Compound, Space group, Case, Theory, Remark, Result, experimental value
anatase-type tin dioxide, -, -, SG4, -, isotropic aggregate VS 2.877 km s⁻¹; Debye temperature ΘD from the average sound velocity 401.6 K, "SnO2 (P42/mnm): transverse speed of sound = 3.75 km/s (polycrystal, ultrasonic), Debye temperature = 555 K (single crystal, from elastic constants, from ultrasonic elastic constants)"
Cu2Se3Si, "Cmc21, no. 36", -, r2SCAN, -, conduction-band effective mass 0.14 mₑ, -
RhRu6, "R-3m, no. 166", -, PBEsol, -, atomic volume 13.4 Å3/atom, -
C12H12N2Te2, P-1, -, HSE06+D3(BJ), -, conduction-band effective mass 1.18 mₑ, -
AgInMgTe3, "Cm, no. 8", -, r2SCAN, -, formation energy -0.59 eV/atom, -
Hf2Ti2SnS10, C2/m, at 2 GPa, HSE06+D3(BJ), -, calculated smallest direct gap 1.268 eV, -
BiCsKLaS4, "P2/m, no. 10", using the CsKLaBiSe4 cell parameters, r2SCAN+D3(BJ), doubtful, harmonic average of the effective mass of holes over crystal directions 0.929 mₑ, -
HfN5Sc5, "C2/m, no. 12", under an applied pressure of 6 GPa, HSE06, -, calculated band gap 0.00 eV, -
CoCuIrW, "F-43m, no. 216", under an applied pressure of 4 GPa, PBEsol, -, a-axis lattice constant 5.904 Å; density ρ 16.09 g/cm3; mean NN distance 2.556 Å; minimum first-shell distance around Ir 2.556 Å; longest Ir–X distance (X = first-shell neighbor) 2.556 Å; relative volume change -1.356 %, -
CuPtZr4, "I422, no. 97", -1% equibiaxial strain in (100), BEEF-vdW, -, density of states within about 0.2 eV of the Fermi energy 1.119 states/eV per atom; E_strained − E_unstrained 1.816 meV per atom; mean in-plane stress σ∥ (positive = tensile) -1.385 GPa, -
ordered CuIn0.25Ga0.25Al0.5S2, "Amm2, no. 38", -, PBE0-1/3, -, calculated band gap 3.36 eV, -
Pt4Ru5, "I4/mmm, no. 139", uniaxial strain ε = +3% along [110], rev-vdW-DF2, -, density of states within about 0.2 eV of the Fermi energy 0.927 states/eV per atom; E_strained − E_unstrained 14.03 meV per atom; uniaxial tensile stress (negative in compression) 10.34 GPa, -
ordered Mg0.5Cd0.25Hg0.25Te, "I-4, no. 82", "+3% equibiaxial strain in (001), other strain components zero", HSE06, -, calculated band gap 1.65 eV, -
Mn4N, Pm-3m, -, PBEsol, doubtful, magnetization M 0.30 μ_B/atom, saturation moment per atom = 0.2 μB
Al6Co2IrRh2Ru, "Pmm2, no. 25", -, r2SCAN+rVV10, -, atomic volume 12.6 Å3/atom, -
Co2NiSn, "P4/mmm, no. 123", -, PBEsol, -, atomic volume 12.4 Å3/atom, -
O2SnV, "R-3m, no. 166", -, MACE-MPA-0 (machine-learned potential), -, frequency of the lowest Γ-point optical mode (negative values denote imaginary frequencies) 57.31 cm-1, -
Sr2Ca2SiGe, Imma, -, WC, -, conduction-band effective mass 0.32 mₑ, -
Pb2CdCl6, P-31m, -, LDA, -, atomic volume 26.0 Å3/atom, -
AgCuGa2SeTe3, "P1, no. 1", "P1 ordering, 50% unlike pairs", PET-MAD-S 1.6+D3(BJ) (machine-learned potential), -, atomic volume 27.2 Å3/atom, -
MnFeRhGe, F-43m, "-2.4% biaxial strain in the (111) plane, other dimensions held", PBEsol, -, mean NN distance 2.463 Å; minimum first-shell distance around Fe 2.461 Å; longest Fe–X distance (X = first-shell neighbor) 2.537 Å, -
In2PSn, "P63/mmc, no. 194", -, HSE06, -, formation energy 0.02 eV/atom, -
CoRu3Sc2, "R-3m, no. 166", "uniaxial ε_[0001] = +2%, ε⊥ = 0", HSE06, -, calculated band gap 0.00 eV, -
RuAgF6, P-31c, -, r2SCANh, -, maximum local spin moment 1.868 Bohr magnetons, -